DFT results

At the EAM (force field) level, CoPt2Pd (P4/mmm) shows a Voigt–Reuss–Hill shear modulus of 64.49 GPa, an E_Hill of 178.3 GPa, a c11 of 365.8 GPa, a c12 of 188.3 GPa, a c13 of 225.2 GPa and a c33 of 273.3 GPa.
According to DFT-PBEsol, ordered In0.25Al0.5Ga0.25P0.75Sb0.25 (Pm) has a mean atomic volume of 23.6 Å³ per atom.
According to DFT-PBEsol, ScSbS (P4/nmm) (+1.5% uniaxial strain along [001]) has a mean atomic volume of 21.3 Å³ per atom.
At the PBEsol+DMFT level, L12-ordered Fe3Pt (+1% biaxial strain in the (111) plane, other dimensions held) shows a maximum long-time d-shell magnetic moment in the paramagnetic phase of 2.365 Bohr magnetons and a max. instantaneous d moment of 2.691 Bohr magnetons.
At the MS1 level, Cu2SrSnSe4 (I-42m) (at 2 GPa) shows a mean atomic volume of 24.0 Å³ per atom.
At the EAM (force field) level, MgTiAg4 (Cmmm) (+1.5% uniaxial strain along [100]) shows an E_strained − E_unstrained of 0.832 meV atom⁻¹ and a uniaxial stress (tension positive) of 1.008 GPa.
At the DFT-r2SCAN level, Sr3As2 (Fdd2) shows a Voigt–Reuss–Hill shear modulus of 13.70 GPa, an E_Hill of 35.72 GPa, a structural energy difference relative to the P-3m1 form of 76.24 meV atom⁻¹, a Poisson's ratio (Voigt–Reuss–Hill average) of 0.304 and a polycrystalline longitudinal sound velocity of 3.621 km/s.
At the DFT-PBEsol level, Fe4CoNi15 (P4/mmm) (at 6 GPa) shows a mean atomic volume of 10.3 Å³ per atom.
According to DFT-r2SCAN, Y2Ag2Ga3 (C2/m) has a N(E) within ~0.2 eV of EF of 0.372 states/eV per atom.
At the vdW-DF2 level, Ta2Ni3PdAu2 (Ibam) (Ibam order with 50% unlike pairs) (remark: doubtful: it includes the strain energy of another functional's geometry) shows a ΔE vs. C222 order of -6.283 meV atom⁻¹.
According to rVV10, C2HgN2Se2 (P2_1/c) has a mean atomic volume of 21.5 Å³ per atom.
At the DFT-r2SCAN level, BeCd3S4 (P-43m) shows a mean atomic volume of 22.2 Å³ per atom.
At the DFT-PBEsol level, rocksalt CdTe (Fm-3m) (-1.5% biaxial strain in the (110) plane) shows a mean atomic volume of 26.7 Å³ per atom. When unstrained CdTe (F-43m) is measured, the volume is 34.01 Å³/atom (diffraction).
At the DFT-r2SCAN level, NaGaSb (C2/m) (remark: doubtful: so small a gap may close between the k-points) shows a calculated band gap of 0.05 eV.
At the DFT-r2SCAN level, ordered Hg0.4Mg0.6S0.2Se0.8 (R3m) shows a conduction-band effective mass of 0.10 m₀.
According to DFT-PBEsol, CaWO3 (P2_1/c) has a mean atomic volume of 12.5 Å³ per atom.
At the SOGGA level, Ni2Mo3O8 (P63mc) (-1% uniaxial strain along [0001]) (remark: doubtful: a label or description may not fit the structure that was computed) shows a N(E) within ~0.4 eV of EF of 0.408 states/eV per atom, a degree of spin polarisation around EF of -37.66 % and a largest local spin magnetic moment μ_spin of 1.470 Bohr magnetons. In experiments on unstrained Ni2Mo3O8 (hexagonal, polar honeycomb M2Mo3O8 type, P63mc), the ordered moment is 1.1 μB (single crystal, for Ni, 2 K, single-crystal neutron diffraction).
At the DFT-HSE06 level, CaBPO5 (P3_121) shows a calculated band gap of 7.40 eV.
At the DFT-PBEsol level, Cr4Mo (R-3m) shows a ΔEf of 0.06 eV per atom.
According to MACE-MPA-0 (machine-learned potential), MgAg2GeSe4 (Fmm2) has a mean atomic volume of 26.8 Å³ per atom.
At the vdW-DF-cx level, In2O3 (Cmc2_1) (-1.5% biaxial strain in the (001) plane) shows a calculated direct gap Eg,dir of 1.273 eV. Experiment gives unstrained In2O3 (Ia-3) a band gap of 2.7 eV.
According to DFT (LDA), RhCo4 (I4/m) has a calculated band gap of 0.00 eV.
At the DFT-r2SCAN level, LiAgCu4Ga2S8 (Amm2) shows a mean atomic volume of 18.9 Å³ per atom.
According to DFT-HSE06, MnNbO3 (R-3c) has a net magnetization of 0.80 μB per atom.
At the r²SCAN+D3(BJ) level, C6Br3F3 (C2/c) shows a conduction-band effective mass of 0.74 m₀.
At the SCAN level, CrB-type ScSi shows a N(E) within ~0.2 eV of EF of 0.485 states/eV per atom and a Fermi velocity averaged over the Fermi surface of 4.620 10⁵ m/s.
At the DFT-PBEsol level, Cu2ZnGeTe4 (I-4) shows a mean atomic volume of 26.5 Å³ per atom.
At the SCAN+rVV10 level, CaZnSi (P-6m2) shows a N(E) within ~0.2 eV of EF of 0.357 states/eV per atom and a Fermi velocity averaged over the Fermi surface of 5.368 10⁵ m/s.
At the DFT-PBEsol level, La2Sb (I4/mmm) shows a ΔEf of -0.93 eV per atom. Experiment gives La2Sb (I4/mmm) a formation enthalpy of -293.8 kJ/mol, or -1.015 eV/atom (300 K, direct-reaction isoperibol calorimetry).
At the GLLB-SC level, C7H3IN4 (P21) (at 3 GPa) (remark: doubtful) shows a hole effective mass (harmonic mean over directions) of 1.126 m₀.
According to DFT-r2SCAN, HgGeZn2Te4 (C2/m) (on the lattice of HgSnZn2Te4) has a mean nearest-neighbour distance of 2.868 Å and a ⟨dNN⟩ (Ge site, 6-fold coordination) of 3.008 Å.
At the DFT-PBEsol level, CaPdAgSi2 (I-4m2) shows a ΔEf of -0.57 eV per atom.